Formula  Space group  Case  expt.  Functional  Remark  Result
CuGeAl2S5  P3m1, No. 156  -  -  rev-vdW-DF2  -  atomic volume 17.6 Å³ per atom
SnMgO2  P4mm, No. 99  -  -  HSE06  -  theoretical Eg 2.24 eV
copper(I) gallium oxide  I4mm, No. 107  pressurized to 16 GPa  CuGaO2 (R-3m) at ambient pressure: volume 11.32 Å³/atom (diffraction)  PBE+D3(BJ)  -  atomic volume 10.5 Å³ per atom
ScNb  R-3m, No. 166  -  -  PET-OMAD-S (machine-learned potential)  -  atomic volume 19.6 Å³ per atom
Ni4MnCu3  I4/mmm, No. 139  biaxially strained by +1.5% in the (001) plane, cell otherwise fixed  -  PBE  doubtful  electronic density of states near the Fermi level (within about 0.2 eV) 0.960 states/eV per atom; spin polarisation of the electronic states near the Fermi level -33.77 %
TiTa2W2C5  Imm2, No. 44  -  -  PBEsol  -  ΔHf -0.42 eV/atom
ScGaN2  Pmmn, No. 59  -  -  PBE  -  ρ 5.542 g/cm^3; nearest-neighbor distance averaged over all atoms 2.154 Å; a-axis length 3.114 Å; b-axis length 4.490 Å; c 6.115 Å; ⟨d⟩ from the Ga site to its 6 NNs 2.179 Å
GeSb2Se2Te2  -  sheet, -1.5% biaxial strain in its plane  -  PBEsol  doubtful  electron affinity χ 5.10 eV
CdI2  -  sheet, +1.6% biaxial strain in its plane  -  PBE+D3  -  E(ε) − E(0) 3.061 meV per atom; average in-plane stress σ2D (+ tensile, − compressive) 0.570 N/m
B2 titanium monoaluminide  -  -  TiAl (P4/mmm): formation enthalpy -75 kJ/mol  PBEsol  -  ΔHf -0.27 eV/atom
Ag2Al2Se3Te  C2  -  -  PET-MAD-S 1.6+D3(BJ) (machine-learned potential)  -  bulk modulus B 54 GPa
CdMnSb2  P4/nmm, No. 129  -  -  PET-OMat-S (machine-learned potential)  -  atomic volume 23.2 Å³ per atom
SiGe  Amm2, No. 38  +1.2% biaxial strain parallel to (100)  Si0.5Ge0.5 (alloy, amorphous): optical gap 1.45 eV (film, hydrogenated a-Si,Ge:H, about 50 at.% Ge, glow discharge, Tauc plot)  PBE0  -  theoretical Eg 1.47 eV
B1 niobium(IV) carbide  -  -  -  SCAN  -  electronic density of states near the Fermi level (within about 0.2 eV) 0.351 states/eV per atom; average Fermi velocity 8.517 10⁵ m/s
La2ScGaO6  Fm-3m, No. 225  -  -  MACE-MPA-0 (machine-learned potential)  -  atomic volume 12.7 Å³ per atom
HfNi2Si2  I4/mmm, No. 139  -  -  PBEsol  -  a-axis length 3.711 Å; c 9.603 Å; ρ 8.840 g/cm^3; nearest-neighbor distance averaged over all atoms 2.365 Å; minimum first-shell coordination distance d_min of Ni 2.240 Å; longest Ni bond length in the first coordination shell 2.240 Å
HfTiNb2N4  P2/m, No. 10  -1% [001] uniaxial strain  -  PET-OMat-S (machine-learned potential)  -  atomic volume 10.8 Å³ per atom
Y2Re4SiGeC2  Amm2, No. 38  -2.4% biaxial strain parallel to (001)  -  r2SCAN  -  E(ε) − E(0) 19.49 meV per atom; average of the two in-plane principal stresses (tension taken as positive) -8.170 GPa
Hf2TiNb3N6  P3m1, No. 156  +1.5% [11-20] uniaxial strain  -  LDA  -  electronic density of states near the Fermi level (within about 0.4 eV) 0.405 states/eV per atom; E(ε) − E(0) 2.418 meV per atom; longitudinal stress in uniaxial tension (+) or compression (−) 5.210 GPa
NiBr3  R-3, No. 148  in the CrBr3 lattice  -  LDA  -  theoretical Eg 0.00 eV
Al3As2Sb  I-4m2, No. 119  +2% biaxial strain parallel to (001)  -  B3LYP  -  theoretical Eg 2.25 eV
moissanite-6H (carborundum)  -  P63mc (form 2) before relaxation  SiC (cubic, F-43m): smallest direct gap 6.0 eV (300 K)  HSEsol  -  theoretical direct band gap 4.115 eV
Sr2ZrNbO6  P4/mmm  at 16 GPa  -  PET-OMat-S (machine-learned potential)  -  atomic volume 13.0 Å³ per atom
AlGa2N3  Imm2, No. 44  -  -  MACE-MPA-0+D3(BJ) (machine-learned potential)  -  atomic volume 11.1 Å³ per atom